Simulation summary

With mBEEF, we obtain for Al6P3AsSb2 (space group No. 156) (+0.5% axial strain in the [0001] direction) a strain energy of 0.266 meV/atom and an applied uniaxial stress (σ > 0 for tension) of 0.739 GPa.
With r2SCAN+SOC, we obtain for TiFeCoSi (space group No. 216) a net magnetization of 0.25 μ_B/atom. Experimentally, it has a saturation moment per atom of 0.3108 μB (magnetometry).